MoRhPt2Al4 in P4mm by GGA-PBEsol → mean atomic volume 14.1 A^3/atom
Cs$_{2}$Na$_{2}$OAt$_{2}$ in I4/mmm, No. 139 by HSE → mean atomic volume 37.7 A^3/atom
Sc5Y3N8 in R-3m by r²SCAN0 → mean atomic volume 12.5 A^3/atom
Li2AlGaS3Se in P1 by GGA-PBEsol → mean atomic volume 20.4 A^3/atom
Ag$_{4}$Al in Immm, No. 71 by GGA-PBEsol → mean atomic volume 16.3 A^3/atom
HfAuGa in F$\bar{4}$3m, No. 216, +3% isotropic strain within the (001) plane by GGA-PBEsol → mean atomic volume 20.4 A^3/atom
ordered Mg$_{0.25}$Hg$_{0.25}$Zn$_{0.5}$Se in P$\bar{4}$m2, No. 115, -4.5% isotropic strain within the (001) plane by r²SCAN+SOC → mean atomic volume 24.2 A^3/atom
SrCuCl$_{4}$ in I4/mcm, No. 140 by SevenNet-l3i5 (machine-learned potential) (remark: not the ground state) → mean atomic volume 25.5 A^3/atom
Ti$_{2}$Sn in Cmmm, No. 65 by r²SCAN+rVV10 → mean atomic volume 18.1 A^3/atom; vs observed: Ti2Sn (P63/mmc): volume 17.81 Å³/atom (diffraction)
W$_{3}$Pd in Pm$\bar{3}$n, No. 223 by mBEEF → mean atomic volume 15.2 A^3/atom
ordered In$_{0.25}$Al$_{0.75}$P$_{0.5}$As$_{0.5}$ in P$\bar{4}$m2, No. 115, ε_[110] = +2%, uniaxial by r²SCAN → mean atomic volume 23.0 A^3/atom
Y$_{4}$CNS$_{2}$ in P2/m, No. 10 by HISS → mean atomic volume 18.1 A^3/atom
H$_{4}$NBr phase III, ε_[100] = +0.75%, uniaxial by r²SCAN+D3(BJ) → mean atomic volume 10.9 A^3/atom; vs observed: unstrained H4NBr (P4/nmm): volume 11.70 Å³/atom (diffraction)
Zn2HfO4 in Imma by GGA-PBEsol → mean atomic volume 11.7 A^3/atom
L12 FePd$_{3}$ in Pm$\bar{3}$m, No. 221 by HSE → mean atomic volume 14.5 A^3/atom
Sc$_{2}$V$_{2}$O$_{7}$ in C2/m, No. 12 by r²SCAN → mean atomic volume 12.7 A^3/atom
Ti$_{4}$N$_{3}$O in Cmmm, No. 65 by r²SCAN → mean atomic volume 9.6 A^3/atom
HfPd$_{2}$Al in P4/mmm, No. 123 by PET-OMAD-S (machine-learned potential) → mean atomic volume 15.7 A^3/atom
Sc$_{2}$AsO$_{2}$ in I4/mmm, No. 139 by GGA-PBEsol → mean atomic volume 14.8 A^3/atom
KCaBr3 in Cmcm by mBEEF → mean atomic volume 33.5 A^3/atom
TaNbMo$_{3}$ in R3m, No. 160 by HSE → mean atomic volume 16.3 A^3/atom
Sc$_{2}$InN$_{3}$ in I4/mmm, No. 139, +1.5% isotropic strain within the (001) plane by SCAN → mean atomic volume 12.1 A^3/atom
BaZn$_{2}$SiGe in Imm2, No. 44 by GGA-PBEsol → mean atomic volume 20.5 A^3/atom
Ca2NCl in P63/mmc by GGA-PBEsol → mean atomic volume 18.6 A^3/atom
TaAsO$_{5}$ in P4/nmm, No. 129 by optB88-vdW → mean atomic volume 12.8 A^3/atom
BaPdHgIn in R3m, No. 160 by PET-MAD-S 1.6 (machine-learned potential) → mean atomic volume 28.9 A^3/atom
Au$_{3}$InAl$_{2}$ in P4/mmm, No. 123 by r²SCAN+rVV10 → mean atomic volume 17.6 A^3/atom
Zn3SeTe2 in Pmm2 by GGA-PBEsol → mean atomic volume 26.0 A^3/atom
Ba2LaRuO6 in R-3, +2% uniaxial strain along [11-20] by r²SCAN (remark: not the ground state) → mean atomic volume 15.8 A^3/atom; vs observed: unstrained Ba2LaRuO6 (P-1): volume 15.59 Å³/atom (diffraction)
ordered Zn$_{2}$Sn$_{0.5}$Si$_{0.5}$O$_{4}$ in F$\bar{4}$3m, No. 216 by r²SCAN → mean atomic volume 10.6 A^3/atom
SrNi3ZnAl in P2/m by r²SCAN+SOC → mean atomic volume 15.7 A^3/atom
Co$_{2}$Al$_{2}$Si in P$\bar{3}$m1, No. 164, ε_[0001] = +1%, uniaxial by HSE → mean atomic volume 12.6 A^3/atom